{"compound": "beta-Bi2Mo2O9", "method": "HSE06+D3", "remark": "D3 may have made this false", "calculated smallest valence-to-conduction band separation at the same k-point [eV]": 3.81, "observed": "band gap 3.1 eV"}
{"compound": "cubic niobium nitride", "method": "revPBE", "second-order elastic constant C33 [GPa]": 643, "second-order elastic constant C44 [GPa]": 72.0, "second-order elastic constant C66 [GPa]": 72.0, "observed": "C44 117 GPa (295 K, neutron scattering)"}
{"compound": "BaFeF4", "space_group": "Cmc2_1", "method": "PBE+U", "remark": "in its own antiferromagnetic order", "magnetic moment [μB/atom]": 0.0}
{"compound": "RbY(TeO3)2", "space_group": "Pnma", "method": "HSEsol", "formation energy per atom [eV/atom]": -2.0}